## AuCu$_2$Ag (P3m1, #156)
GGA-PBEsol results
density of states within about 0.2 eV of the Fermi level: 0.297 states/eV per atom
mean Fermi velocity: 10.79 10⁵ m/s

## ordered Sr$_{0.5}$Ca$_{0.5}$RuO$_3$ (Amm2, #38), +1.6% uniaxial strain along [001]
AM05 results
density of states within about 0.2 eV of the Fermi level: 0.695 states/eV per atom

## SnGaB$_2$ (R$\bar{3}$m, #166), at 7.5 GPa
GGA-PBEsol results
density of states within about 0.2 eV of the Fermi level: 0.372 states/eV per atom
mean Fermi velocity: 11.83 10⁵ m/s

## B2 AgMg (Pm$\bar{3}$m, #221)
GGA-PBE results
density of states within about 0.2 eV of the Fermi level: 0.294 states/eV per atom
mean Fermi velocity: 12.80 10⁵ m/s
shear modulus (Hill average): 27.72 GPa
Young's modulus (Hill average): 72.69 GPa
elastic constant C11: 79.59 GPa
elastic constant C12: 56.30 GPa
expt.: C11 85.35 GPa (beta', single crystal, 200 K), C12 56.4 GPa (at 300 K, by ultrasonic pulse-echo, on a single crystal)

## Zr2Ni (I4/mcm), at 4 GPa
AM05 results
density of states within about 0.2 eV of the Fermi level: 0.985 states/eV per atom

## Ag$_2$CrTa$_2$ (Fmmm, #69), at 7.5 GPa
GGA-PBE results
density of states within about 0.2 eV of the Fermi level: 0.721 states/eV per atom
spin polarisation near the Fermi level: 8.53 %
largest spin moment on one atom: 3.419 μB

## tetragonal FeTe (P4/nmm, #129)
revTPSS results
density of states within about 0.2 eV of the Fermi level: 0.586 states/eV per atom
mean Fermi velocity: 3.206 10⁵ m/s
spin polarisation near the Fermi level: 36.00 %
largest spin moment on one atom: 2.060 μB
expt.: ordered moment 2.3 μB (for Fe, approximate)

## Hg2PF (R3m), at 3 GPa
optB88-vdW results
density of states within about 0.2 eV of the Fermi level: 0.173 states/eV per atom